Task: estimate the r²SCAN result for GdNbB4 [P6/mmm].
Answer: calculated density 7.70 g/cm^3, crystal binding energy relative to isolated atoms 6.62 eV atom⁻¹ and total density of states (TDOS) at EF 0.15 per eV per atom

Q: What does HSE06+D3 give for BaLa2SBr4 [I4/mcm]?
A: The total magnetic moment per atom is 0.00 μB/atom.

Q: What does r²SCAN0 give for MgBe2O3 [Cmc21]?
A: The total magnetic moment per atom is 0.00 μB/atom.

Task: estimate the r²SCAN result for KLi6AsSe2 [P4/nmm].
Answer: ΔEf -1.15 eV atom⁻¹

Q: What does r²SCAN give for Na5W14O44 [P-1]?
A: The ΔEf is -2.32 eV atom⁻¹.

Q: What does r²SCAN give for Li2MoO4 [Pc] (no spin)?
A: The bulk modulus B is 33 GPa.

Q: What does PBEsol+DMFT at 600 K, paramagnetic give for Ca2NiSbO6 [P-1] (double counting: following, kelvin: 600)?
A: The paramagnetic bandgap Eg calculated with DMFT is 0.3 eV, the largest long-time local moment (z component, paramagnetic DMFT) is 1.0 Bohr magnetons and the largest DMFT instantaneous on-site magnetic moment (z component) is 1.36 Bohr magnetons.

Q: What does r²SCAN give for ThOS [P4/nmm]?
A: The calculated density is 8.68 g/cm^3, the energy relative to the most stable decomposition products is -110 meV per atom and the crystal binding energy relative to isolated atoms is 7.27 eV atom⁻¹.
When it is measured, the density is 8.78 g/cm³ (PbFCl type, X-ray density).

Q: What does r²SCAN give for CoBeSi [P4/nmm]?
A: The total magnetic moment per atom is 0.00 μB/atom.

Q: What does r²SCAN+rVV10 fit to orders, Monte Carlo give for rutile CoF2?
A: The T_N from exchange constants fitted to spin-configuration energies is 32 K.
In experiments on it, the Néel temperature is 37.7 K (specific heat anomaly).

Task: estimate the r²SCAN result for Gd2NiSi2 [C2/m].
Answer: ΔEf -0.81 eV atom⁻¹

Task: estimate the r²SCAN result for BaRh2Zn [R-3m].
Answer: bulk modulus of elasticity 100 GPa, modulus of rigidity 29 GPa and elastic modulus 79 GPa

Task: estimate the r²SCAN result for Li2BaF4 [I-42d].
Answer: total magnetic moment per atom 0.00 μB/atom

Task: estimate the r²SCAN result for Eu2AgAuSb2 [P-6m2].
Answer: modulus of rigidity 30 GPa and elastic modulus 76 GPa

Task: estimate the PBE result for Zr2NCl2 [P-3m1].
Answer: calculated density 4.40 g/cm^3, energy relative to the most stable decomposition products -26 meV per atom, crystal binding energy relative to isolated atoms 5.85 eV atom⁻¹ and total density of states (TDOS) at EF 0.24 per eV per atom

Task: estimate the r²SCAN result for Tl2TeO3 [P21/c].
Answer: high-frequency dielectric constant ε∞ (r2SCAN) 5.64

Task: estimate the r²SCAN result for NaNbO3 [P63/m].
Answer: ΔEf -2.68 eV atom⁻¹
Measurements on NaNbO3 (orthorhombic perovskite, Pbcm) find a formation enthalpy of -1299 kJ/mol (powder, 298 K, oxide melt solution calorimetry with thermochemical cycle).

Task: estimate the r²SCAN result for LaF3 [Pmmn].
Answer: calculated Eg 6.33 eV
As measured, LaF3 (P-3c1) has an optical gap of 10.1 eV (295 K, synchrotron VUV absorption edge).

Q: What does PBEsol+DMFT at 1200 K give for honeycomb layered Na3Co2SbO6 (double counting: following, kelvin: 1200)?
A: The magnetic-ion character at the poorer band edge in DMFT, set to 0 if gapless or if a wide band determines the gap is 0.0 %.

Task: estimate the r²SCAN+rVV10 result for ordered In0.5Al0.5F2 [P-421m].
Answer: cell volume per atom 13.4 Å³ per atom

Q: What does PBE give for TlNi2Se3 [R-3m]?
A: The calculated density is 6.86 g/cm^3 and the crystal binding energy relative to isolated atoms is 3.57 eV atom⁻¹.

Q: What does r²SCAN give for Li2MgAu [F-43m]?
A: The calculated density is 5.92 g/cm^3, the energy relative to the most stable decomposition products is 6 meV per atom, the crystal binding energy relative to isolated atoms is 2.51 eV atom⁻¹ and the total density of states (TDOS) at EF is 0.35 per eV per atom.

Q: What does r²SCAN give for FrRbHfF6 [P3m1]?
A: The calculated density is 5.79 g/cm^3 and the energy relative to the most stable decomposition products is 13 meV per atom.

Task: estimate the r²SCAN+rVV10 result for Ba2NiF6 [I4/mmm].
Answer: calculated density 5.67 g/cm^3, energy relative to the most stable decomposition products -12 meV per atom and crystal binding energy relative to isolated atoms 5.24 eV atom⁻¹

Task: estimate the r²SCAN result for Ti2Au3Sn3 [Imm2].
Answer: calculated density 9.33 g/cm^3, energy relative to the most stable decomposition products 35 meV per atom, crystal binding energy relative to isolated atoms 3.96 eV atom⁻¹ and total density of states (TDOS) at EF 0.58 per eV per atom

Q: What does PBE give for Ni2FeGa [Fm-3m]?
A: The max. atomic moment is 2.81 Bohr magnetons, the magnetization is 0.82 T, the modulus of the electron spin polarization P(EF) is 53 % and the energy of the lowest non-ferromagnetic order relative to the ferromagnetic state is 45 meV per magnetic atom.
When Ni2FeGa (orthorhombic martensite) is measured, the saturation moment per atom is 0.792 μB (5 K).

Task: estimate the r²SCAN result for CuAu3S2 [P-1].
Answer: calculated density 8.85 g/cm^3, energy relative to the most stable decomposition products 24 meV per atom and crystal binding energy relative to isolated atoms 3.47 eV atom⁻¹

Q: What does r²SCAN+rVV10 give for NaH4BO4 [I41/a]?
A: The cell volume per atom is 7.6 Å³ per atom.
Experiment gives NaH4BO4 (P21/c) a volume of 8.88 Å³/atom (diffraction).

Q: What does r²SCAN give for AgInSi2As4 [I-4]?
A: The high-frequency dielectric constant ε∞ (r2SCAN) is 13.59.

Q: What does r²SCAN give for α-Bi2O3 [P21/c] (no spin)?
A: The ΔEf is -1.25 eV atom⁻¹.
When Bi2O3 (P21/c) is measured, the formation enthalpy is -138 kcal/mol (298 K).

Q: What does r²SCAN+rVV10 give for TaVH2Se4 [P-6m2]?
A: The calculated density is 7.10 g/cm^3, the energy relative to the most stable decomposition products is 31 meV per atom and the crystal binding energy relative to isolated atoms is 4.31 eV atom⁻¹.

Q: What does PBE give for ordered GeTe0.5S0.5 [R3m]?
A: The cell volume per atom is 24.6 Å³ per atom.